[HSE06@PBE] thallium bismuth ditelluride (TlBiTe₂) (R3̄m, rhombohedral): computed band gap = 0.72 eV
[PBE0@PBE] CuPt-ordered GaAlAs2 (R3m): computed band gap = 2.24 eV
[DFT (r2SCAN)] SnHfO4 (P-421m), +1.5% uniaxial strain along [110]: computed band gap = 3.27 eV
[vdW-DF] MoGa₂ (P6₃/mmc, hexagonal): computed band gap = 0.00 eV
[GFN1-xTB (tight binding)] HfTi3O8 (C2/m), +3.6% biaxial strain in the (001) plane, other dimensions held: computed band gap = 1.35 eV
[DFT (r2SCAN)] Mg₄Zn₃O₇ (R3̄m, rhombohedral): computed band gap = 2.67 eV
[DFT-PBEsol] CoCuAl₄O₈ (F4̄3m, cubic): computed band gap = 0.00 eV
[rSCAN] KNbO₂S (P4mm, tetragonal), +4.5% biaxial strain in (001), no Poisson relaxation: computed band gap = 1.95 eV
[HSE06@PBE] Si₃Ge₂Sn (Imm2, orthorhombic): computed band gap = 0.79 eV
[PW91] InAlO3 (R3c), +2% uniaxial strain along [1-100], other dimensions held: computed band gap = 2.41 eV
[PBE0@PBE] SnPbSi₂O₈ (Pmmm, orthorhombic): computed band gap = 2.46 eV
[HSE06@PBE] Mg₂SnSiN₄ (I4̄, tetragonal), (001) biaxial strain, ε = -1%: computed band gap = 3.44 eV
[DFT-PBEsol] BaNi₂GeAs (C2/m, monoclinic), uniaxially strained by -2% along [010]: computed band gap = 0.00 eV
[DFT-PBEsol] Mo₂ZrSe₆, 2D slab, same cell size and shape as Hf₂ZrSe₆: computed band gap = 0.00 eV
[DFT-PBEsol] Si₅C₃Ge₂ (Cm, monoclinic), uniaxially strained by +2.4% along [001]: computed band gap = 0.00 eV
[HSE06@PBE] PbHfO₂S (Pmm2, orthorhombic), pressurized to 12 GPa: computed band gap = 1.75 eV
[HSE06@PBE] HfZrSi2O8 (C222), +0.5% uniaxial strain along [100]: computed band gap = 5.48 eV
[DFT (r2SCAN)] SnPb2SiGe4 (Amm2), +0.75% biaxial strain in the (010) plane: computed band gap = 0.00 eV
[PBE+D3(BJ)] Cd₂MgZnS₄ (P222₁, orthorhombic): computed band gap = 1.85 eV
[WC] AuIn2 (Fm-3m): computed band gap = 0.00 eV; vs measured: band gap 0 eV (a metal, no gap)
[DFT-PBEsol] Y₂BiP₃ (P6̄m2, hexagonal), same cell size and shape as Y₂TlP₃: computed band gap = 0.00 eV
[GLLB-SC] tetragonal zircon BiVO4 (I41/amd), +2.4% uniaxial strain along [110], other dimensions held: computed band gap = 4.06 eV
[HSE06@PBE] LiHgAs₃O₆ (R3, rhombohedral): computed band gap = 3.39 eV
[HSE06@PBE] InGa₂AlO₆ (Cm, monoclinic), (001) biaxial strain, ε = -0.8%: computed band gap = 4.12 eV